Li2NiZrO4 (space group C2/m, monoclinic) was studied in rigid-ion Morse (force field), where its mean atomic volume equals 10.2 Å3/atom.

Within DFT-PBE, TlTe (space group I4/mcm) is found to have a mean atomic volume of 34.2 Å3/atom. Experiment gives it a volume of 32.37 Å³/atom (diffraction).

Y2CrB6C4 (space group Pbam, orthorhombic) was studied in DFT-PBE, where its mean atomic volume equals 9.3 Å3/atom.

Within DFT (LDA), α-MgCl2 is found to have a mean atomic volume of 20.9 Å3/atom. Experimentally, it has a volume of 21.88 Å³/atom (diffraction).

Within DFT-r2SCAN, AgIn (space group P-6m2, hexagonal) (+2.25% uniaxial strain parallel to [11-20]) is found to have a mean atomic volume of 20.7 Å3/atom.

Within PET-OMAD-S+D3(BJ) (machine-learned potential), Nb2O5 (space group P2_1/m, monoclinic) (+2.4% uniaxial strain parallel to [100]) (remark: doubtful: it relaxed to a cell whose proportions differ from the given one's by over 8%) is found to have a mean atomic volume of 11.4 Å3/atom. Measurements on unstrained Nb2O5 (C2/c) find a volume of 11.91 Å³/atom (diffraction).

Fe3Co2O5 (space group R-3m, rhombohedral) was studied in PET-OMat-S (machine-learned potential) (remark: doubtful: it relaxed to a cell whose proportions differ from the given one's by over 8%), where its mean atomic volume equals 10.3 Å3/atom.

Within DFT (LDA), SrCaMn2Bi4 (space group P4mm, tetragonal) (remark: not the ground state) is found to have a mean atomic volume of 25.8 Å3/atom.

TlAsGe2N4 (space group I-4, tetragonal) was studied in DFT-PBEsol, where its mean atomic volume equals 13.8 Å3/atom.

Within DFT-PBEsol, ZrW2MoN4 (space group P2/m) is found to have a mean atomic volume of 10.4 Å3/atom.

Within MACE-MPA-0 (machine-learned potential), CaRu2ZrO6 (space group R32, rhombohedral) is found to have a mean atomic volume of 11.3 Å3/atom.

Within PET-OMat-S (machine-learned potential), TaNbP2 (space group Imm2, orthorhombic) (+0.5% (010) biaxial strain) is found to have a mean atomic volume of 16.1 Å3/atom.

rock-salt SrS (space group Fm-3m) was studied in PET-MAD-S 1.6 (machine-learned potential), where its mean atomic volume equals 27.7 Å3/atom. As measured, it has a volume of 27.27 Å³/atom (diffraction).

Al2Mo (space group Fm-3m, cubic) was studied in rSCAN (remark: doubtful), where its mean atomic volume equals 18.8 Å3/atom.

BaLu2Hf (space group P-6m2) was studied in DFT-PBEsol, where its mean atomic volume equals 29.7 Å3/atom.

β′-AuZn was studied in DFT-PBEsol, where its mean atomic volume equals 15.3 Å3/atom. When AuZn (Pm-3m) is measured, the volume is 15.58 Å³/atom (diffraction).

TaNbAsP (space group Imm2, orthorhombic) (7.5 GPa) was studied in DFT-PBEsol, where its mean atomic volume equals 15.7 Å3/atom.

Co2Ni2SiGe (space group P-6m2, hexagonal) (8 GPa) was studied in PET-OMat-S (machine-learned potential), where its mean atomic volume equals 10.9 Å3/atom.

D022 TaAl3 was studied in PET-OMat-S (machine-learned potential), where its mean atomic volume equals 16.0 Å3/atom. When it is measured, the volume is 15.75 Å³/atom (293 K, diffraction).

wurtzite ZnS (space group P6_3mc, hexagonal) (-1% (0001) biaxial strain) was studied in PET-MAD-S 1.6 (machine-learned potential), where its mean atomic volume equals 19.3 Å3/atom. Experiment gives unstrained ZnS (P63mc) a volume of 19.81 Å³/atom (diffraction).

PtCu3Al6 (space group Pm, monoclinic) (+1% uniaxial strain parallel to [001]) was studied in DFT-PBEsol, where its mean atomic volume equals 15.0 Å3/atom.

ZrVSi2 (space group Pmn2_1, orthorhombic) was studied in AM05, where its mean atomic volume equals 15.0 Å3/atom.

Within DFT-PBEsol, MgF2 (space group Pa-3, cubic) (20 GPa) is found to have a mean atomic volume of 8.8 Å3/atom. As measured, MgF2 (P42/mnm) at ambient pressure has a volume of 10.88 Å³/atom (diffraction).

Within DFT-PBEsol, SnGe9 (space group Imm2, orthorhombic) is found to have a mean atomic volume of 24.0 Å3/atom.

BaWO3 (space group Pm-3m, cubic) was studied in DFT (LDA), where its mean atomic volume equals 12.8 Å3/atom.

SbAsTa2O8 (space group P1) was studied in DFT-r2SCAN, where its mean atomic volume equals 13.3 Å3/atom.

Ga2AsN3 (space group R3) was studied in PET-MAD-S 1.6 (machine-learned potential), where its mean atomic volume equals 12.5 Å3/atom.

Within rev-vdW-DF2, Tl (space group Fm-3m) is found to have a mean atomic volume of 30.3 Å3/atom. Experimentally, Tl (P63/mmc) has a volume of 28.04 Å³/atom (5 K, diffraction).

TaSSe (space group C2, monoclinic) was studied in PBE+D3(BJ), where its mean atomic volume equals 20.4 Å3/atom.

Within SevenNet-l3i5 (machine-learned potential), Ni9GaAl2 (space group P4/mmm, tetragonal) (+3% uniaxial strain parallel to [100]) is found to have a mean atomic volume of 11.4 Å3/atom.

Au4Ag5Sn3 (space group P3m1, trigonal) (+1.2% (0001) biaxial strain) was studied in PET-OMat-S (machine-learned potential), where its mean atomic volume equals 20.0 Å3/atom.

RuNiGe2 (space group P2_1, monoclinic) (-3% (010) biaxial strain) was studied in DFT-PBE, where its mean atomic volume equals 13.6 Å3/atom.